DFT results

formula  space group  case  observed  functional  remark  result
FeSn  C2/m  spins alternating (010) planes  FeSn (P6/mmm): volume = 18.15 Å³/atom (diffraction)  PBEsol  -  V/N 16.8 Å^3/atom
FeNi$_{2}$Te$_{4}$  C2/m  -  -  PBEsol  -  lattice parameter a 12.24 Å; b lattice parameter 3.870 Å; lattice constant c 6.592 Å; ρ$_{calc}$ 8.458 g/cm3; avg. NN distance r$_{NN}$ 2.549 Å; ∠(a, c) of the conventional cell 120.7 degrees
Mn3Se4  P63/m  spins ferromagnetic  -  HSE06  -  largest atomic spin magnetic moment 4.343 μ_B
Pb3Nb2O8  R-3m  -  -  MS2  -  m$_{e}$* 1.57 mₑ
Mn$_{4}$Rh$_{4}$CoIr$_{3}$Si$_{4}$  P$\bar{4}$3m  -  -  r²SCAN  -  calculated band gap E$_{g}$ 0.00 eV
MgSc$_{3}$S  Cmcm  -  -  r²SCAN  -  D(E) averaged from about 0.2 eV below to about 0.2 eV above E$_{F}$ 0.802 states/eV per atom
KLiSe  P4/nmm  -  -  r²SCAN  doubtful  direction-averaged hole mass m$_{h}$ (harmonic mean) 1.052 mₑ
MgHg$_{2}$Hf$_{3}$Ti$_{3}$Ag$_{3}$  Cmm2  +1% strain along [010], no Poisson relaxation  -  HSE06  -  D(E) averaged from about 0.4 eV below to about 0.4 eV above E$_{F}$ 0.356 states/eV per atom
luzonite (Cu$_{3}$AsS$_{4}$)  -  at 6 GPa  Cu3AsS4 (Pmn21) at ambient pressure: volume = 18.46 Å³/atom (diffraction)  PET-MAD-S 1.6 (machine-learned potential)  -  V/N 17.0 Å^3/atom
Sc5Pb4  C2/m  -  -  r²SCAN+SOC  -  D(E) averaged from about 0.2 eV below to about 0.2 eV above E$_{F}$ 0.648 states/eV per atom
BaSbAs$_{2}$  C2/m  +4.5% shear deformation between [010] and [100]  -  MS-B86bl  -  calculated band gap E$_{g}$ 0.00 eV
lead zirconate  Amm2  +3% shear deformation between [100] and [010]  unstrained PbZrO3 (Pbam): refractive index = 2.18 (at 589 nm, middle principal value)  G0W0+BSE  -  refractive index n at 589 nm with electron-hole interaction 2.550
EuPtAl$_{2}$  R$\bar{3}$m  -  -  MACE-MPA-0 (machine-learned potential)  without LO-TO splitting  maximum zone-center phonon frequency (no LO-TO splitting) 337 cm-1
TiNiSi$_{2}$  Cmcm  -  -  HSE06  -  D(E) averaged from about 0.2 eV below to about 0.2 eV above E$_{F}$ 0.179 states/eV per atom
TaIrCo$_{4}$  F$\bar{4}$3m  -  -  HISS  -  D(E) averaged from about 0.2 eV below to about 0.2 eV above E$_{F}$ 0.514 states/eV per atom; spin polarisation in the vicinity of the Fermi level -29.24 %; largest atomic spin magnetic moment 2.009 μ_B
platinum trifluoride  P321  -  -  WC  -  D(E) averaged from about 0.4 eV below to about 0.4 eV above E$_{F}$ 0.432 states/eV per atom
CrMoC$_{2}$  P$\bar{6}$m2  -  -  PBEsol  -  D(E) averaged from about 0.2 eV below to about 0.2 eV above E$_{F}$ 0.264 states/eV per atom; mean carrier speed at the Fermi energy 4.306 10⁵ m/s; modulus of rigidity (Hill average) 247.6 GPa; VRH Young's modulus 605.7 GPa; C$_{11}$ 625.6 GPa; C$_{12}$ 214.9 GPa
Zr3PtS6Se2  C2/m  -  -  LDA  doubtful: it includes the strain energy of another functional's geometry  E$_{f}$ -1.33 eV per atom
BSiSbN4  R3  -  -  HSE03  -  calculated direct band gap 4.015 eV
Na$_{5}$InF$_{8}$  R$\bar{3}$m  -  -  r²SCAN  -  calculated band gap E$_{g}$ 5.30 eV
Ba$_{2}$RuFeO$_{6}$  Fm$\bar{3}$m  [111] axis strained uniaxially by +1.5%  -  HSE06  -  calculated band gap E$_{g}$ 1.36 eV
Gd$_{3}$S$_{2}$F$_{4}$  I4/mmm  [001] axis strained uniaxially by -3%  -  HSEsol  -  D(E) averaged from about 0.2 eV below to about 0.2 eV above E$_{F}$ 0.185 states/eV per atom; spin polarisation in the vicinity of the Fermi level 59.41 %; largest atomic spin magnetic moment 7.019 μ_B; E$_{strain}$ 5.852 meV atom⁻¹; applied uniaxial stress (σ > 0 for tension) -3.971 GPa
Cu$_{2}$ZnGeTe$_{4}$  Ama2  [010] axis strained uniaxially by +1.5%  -  r²SCAN  -  V/N 27.4 Å^3/atom
BaSr$_{2}$MgSb$_{2}$O  I4mm  -  -  r²SCAN  -  E$_{f}$ -1.53 eV per atom